First-principles data

* ordered PbTe0.5Se0.5 (Cm): DFT-PBE volume 34 Å3/atom
* MnFeB2 (Pmn21): DFT-PBEsol volume 8 Å3/atom
* LaAlO3 (Imma): DFT-PBEsol volume 11 Å3/atom [measured: LaAlO3 (Pm-3m): volume 11.11 Å³/atom (diffraction)]
* NbW2Mo2 (Fmmm): DFT-PBEsol volume 16 Å3/atom
* Ge2Sb2Te5 (GST225) (Cm): MACE-MPA-0 (machine-learned potential) volume 32 Å3/atom
* ordered AlSb0.75As0.25 (P-43m): PET-OMat-S+D3(BJ) (machine-learned potential) volume 27 Å3/atom
* ZrHfSi2O8 (C222): SevenNet-0 (machine-learned potential) volume 12 Å3/atom
* AlIn2Cu3O6 (C2/m): SevenNet-0 (machine-learned potential) volume 13 Å3/atom
* NaCl (common salt): DFT-PBE volume 23 Å3/atom [measured: volume 22.43 Å³/atom (298 K, diffraction)]
* Mg2Zn3Te5 (R3m): DFT-PBEsol volume 30 Å3/atom
* SiGeC2 (P31m): GFN1-xTB (tight binding) volume 12 Å3/atom
* Pb2SrBaO6 (Imm2): DFT (LDA) volume 15 Å3/atom